DFT results

compound & space group & case & theory & remark & result & observed \\
\hline
AlIn$_2$P$_2$Sb & P3m1, trigonal & - & RPA@r2SCAN & - & ΔH$_f$ -0.29 eV/atom & - \\
ZrTa2MoSi2 & Cm & - & DFT-r2SCAN & - & ρ(300 K) 50.9 μΩ·cm & - \\
IrAg7 & Fm-3m & - & DFT-PBEsol & - & DOS within ~0.2 eV of E$_F$ 0.415 states/eV per atom; Hill-averaged shear modulus G$_H$ 39.06 GPa; Young's modulus (Voigt–Reuss–Hill average) 107.4 GPa; second-order elastic constant C$_{11}$ 169.7 GPa; second-order elastic constant C$_{12}$ 130.2 GPa; second-order elastic constant C$_{44}$ 61.49 GPa & - \\
MoNi2Ga & P4/mmm & - & MACE-MPA-0 (machine-learned potential) & - & bulk modulus B 210 GPa & - \\
InSn2 & C2/m & - & DFT-PBEsol & - & ΔH$_f$ -0.01 eV/atom & - \\
PtSr$_2$TeO$_6$ & C2/m, monoclinic & - & PET-OMAD-S (machine-learned potential) & - & min. optical phonon freq. at Γ (imag. as negative) 101.5 cm-1; κ$_l$,avg (300 K) 5.886 W m-1 K-1; Tr(κ$_L$)/3 at 300 K with zero isotopic mass variance 5.905 W m-1 K-1 & - \\
GeAsSe & Pnna & +2.25% uniaxial strain along [010] & r2SCAN+D3(BJ) & - & cell parameter a 5.023 Å; unit cell dimension b 10.41 Å; c lattice constant 11.89 Å; ρ 4.837 g/cm³; mean nearest-neighbor separation 2.396 Å; minimum first-shell distance around As 2.461 Å & GeAsSe (Pnna): a = 5.062, b = 10.117, c = 11.687 Å (diffraction, on the paper's own axes); unstrained GeAsSe (Pnna): density 5.03 g/cm³ (X-ray density, X-ray diffraction) \\
ScInN2 & P4/nmm & - & DFT (LDA) & - & volume 11.5 Å³ per atom & - \\
ZnPb$_3$STe$_3$ & R3m, rhombohedral & - & DFT-PBEsol & - & second-order elastic constant C$_{44}$ 19.13 GPa; VRH Poisson's ratio 0.384; longitudinal wave velocity of the polycrystalline aggregate 2.946 km s⁻¹; shear sound speed (polycrystalline) 1.280 km s⁻¹; Debye temperature derived from elastic moduli 140.9 K & - \\
ordered ZnS₀.₂₅Se₀.₂₅Te₀.₅ & #8 & +3% uniaxial deformation along [010] & PET-OMat-S (machine-learned potential) & without LO-TO splitting & highest Γ-point phonon frequency 276 cm-1 & - \\
CaClI & C2/m, monoclinic & ε_[001] = +3%, uniaxial & GW (G₀W₀@HSE06) & doubtful: the step to a band edge, which was taken from another method's bands, may not hold here & calculated E$_g$^dir 6.502 eV & - \\
GaAl2N3 & Imm2 & +2% biaxial strain in the (001) plane & DFT-PBEsol & - & min. optical phonon freq. at Γ (imag. as negative) 218.5 cm-1; κ$_l$,avg (300 K) 93.37 W m-1 K-1; Tr(κ$_L$)/3 at 300 K with zero isotopic mass variance 97.33 W m-1 K-1 & - \\